Calculated properties

chalcopyrite lithium indium ditelluride, gap: G0W0, wavelength: 589, thickness: 500; G₀W₀@r2SCAN; theoretical band gap by G0W0 to which the spectrum is moved 2.74 eV; vs experimental value: band gap = 1.46 eV (chalcopyrite)
zinc germanium dinitride(010) surface in Pmc2$_{1}$, No. 26; r2SCAN meta-GGA; ionization energy 5.3 eV
sodium yttrium tetrafluoride in P4/nbm, No. 125, temperature: 300; Boltzmann equation in PET-MAD, on a structure that the potential relaxed and DFT didn't; mean lattice thermal conductivity at 300 K by the Boltzmann equation in a learned potential 3.30 W/(m K); lattice thermal conductivity in its best direction at 300 K by the Boltzmann equation in a learned potential 4.21 W/(m K); lattice thermal conductivity in its worst direction at 300 K by the Boltzmann equation in a learned potential 1.48 W/(m K); ratio of the best direction's lattice thermal conductivity to the worst's at 300 K by the Boltzmann equation in a learned potential 2.85; mean lattice thermal conductivity with one isotope of each element at 300 K by the Boltzmann equation in a learned potential 3.30 W/(m K); mean width of the phonons, as a share of their frequency, at 300 K by the Boltzmann equation in a learned potential 5.00 %
Mn$_{2}$OsN in P$\bar{6}$m2, No. 187; r2SCAN meta-GGA; formation energy -0.2 eV per atom
cubic magnesium dioxide; r2SCAN+U; theoretical least direct gap 4.82 eV; vs experimental value: MgO2 (Pa-3): optical gap = 4.41 eV (nanostructure, UV-Vis absorption)
RaSiO3 in C2/c; r2SCAN meta-GGA; volume 18 Å³ per atom
zinc antimonate in P4$_{2}$/mnm, No. 136; AMSET (r2SCAN's bands fitted to HSE06's, with spin-orbit coupling); share of polar phonons in the pure crystal's scattering of electrons at 300 K 95 %; ratio of the best axis's peak power factor with electrons at 300 K by AMSET to the worst axis's at that doping 1.2; peak power factor with electrons at 300 K by AMSET along the best axis 4.1 μW/(cm K²); conductivity with 10¹⁹ electrons per cm³ at 300 K by AMSET 251 S/cm; mobility with 10¹⁹ electrons per cm³ at 300 K by AMSET 157 cm²/(V s)
CuNbMoO6 in Cm; HSE06 hybrid DFT; theoretical least direct gap 1.24 eV